Computed values

[r2SCAN+rVV10] SnCdO₂ (P4/nmm, No. 129): density of states N(E) averaged over approximately EF ± 0.2 eV = 0.171 states/eV per atom
[GGA-PBE] calcium hexaboride (CaB₆) (Pm-3m, No. 221): V/N = 10 Å³ per atom [experimental value: volume 10.17 Å³/atom (diffraction)]
[GGA-PBE] Co₄GdB₄ (P4₂/nmc, No. 137), -1.2% uniaxial strain along [110]: V/N = 10 Å³ per atom
[GGA-PBE] HfSc₆MgO₁₂ (C2, No. 5): formation energy = -3.3 eV/atom